Computed values

formula & space group & system & method & volume [Å³/atom] & experiment \\
\hline
MgPb$_{4}$S$_{4}$Se & C2/m & - & DFT-PBEsol & 24.7 & - \\
1T-VTe$_{2}$ & P$\bar{3}$m1 & -3% biaxial strain in the (0001) plane & HSE06+D3(BJ) & 23.2 & unstrained VTe2 (C2/m): volume = 24.47 Å³/atom (diffraction) \\
NiCu2 & I4/mmm & - & DFT (LDA) & 10.5 & - \\
Cs$_{2}$HgBr & Cmcm & - & DFT (LDA) & 45.4 & - \\
BaSrSn & F$\bar{4}$3m & - & DFT-PBEsol & 44.6 & - \\
CaPdRuSi$_{2}$ & I$\bar{4}$m2 & - & HISS & 16.6 & - \\
Mg$_{6}$Pd$_{2}$Cu & P$\bar{3}$m1 & - & PET-MAD-S 1.6 (machine-learned potential) & 17.4 & - \\
2H-WS$_{2}$ & P6$_{3}$/mmc & +1% uniaxial strain along [1-100] & rev-vdW-DF2 & 18.1 & unstrained WS2 (P63/mmc): volume = 17.68 Å³/atom (diffraction) \\